First-principles data

MACE-MPA-0 (machine-learned potential) run on trigonal Zn2CuAl3 [P-3m1, No. 164] finished: average volume per atom = 15.4 A^3/atom
MACE-MPA-0 (machine-learned potential) run on monoclinic MgCu2SiOTe3 [Cm, No. 8] finished: K0 = 37 GPa
PBEsol run on orthorhombic GeSi5 [Imm2, No. 44], at the lattice parameters of SnSi5 finished: calculated lowest direct bandgap = 1.032 eV
vdW-DF3-opt1 run on rhombohedral CsBiTe2 [R3m, No. 160] finished: average volume per atom = 39.9 A^3/atom
r2SCAN run on monoclinic Ac4Se3STe2 [Cm, No. 8], -0.5% strain applied along the [010] axis finished: E(ε) − E(0) = 0.121 meV/atom, uniaxial tensile stress (negative in compression) = -0.214 GPa
vdW-DF3-opt2 run on W3NbGeSi7 [P4mm] finished: enthalpy of formation = -0.33 eV/atom
LDA run on monoclinic NaTlSe2S [Cm, No. 8] (remark: doubtful: it includes the strain energy of another functional's geometry) finished: ΔH_mix relative to NaTlS3 (Cm) and NaTlSe3 (Cm) = 32.34 meV/atom
PET-OMAD-S (machine-learned potential) run on stannite copper cadmium tin sulphide, +1.2% strain applied along the [001] axis finished: E(ε) − E(0) = 0.371 meV/atom, uniaxial tensile stress (negative in compression) = 0.487 GPa
AM05 run on monoclinic Pt2Ge2TeS [P2_1, No. 4], under an applied pressure of 20 GPa finished: average volume per atom = 16.9 A^3/atom
LAK run on hexagonal zirconium(II) oxide [P-62m, No. 189], -0.8% strain applied along the [1-100] axis finished: average volume per atom = 13.3 A^3/atom [experiment: unstrained ZrO (Fm-3m): volume 12.33 Å³/atom (diffraction)]
HSE06 run on monoclinic Be2HgZnSe4 [Cm, No. 8], +3.6% [100]/[010] shear strain finished: calculated lowest direct bandgap = 2.052 eV
CHGNet 0.3.0+D3(BJ) (machine-learned potential) run on trigonal BaZrWO6 [P312, No. 149] finished: average volume per atom = 16.1 A^3/atom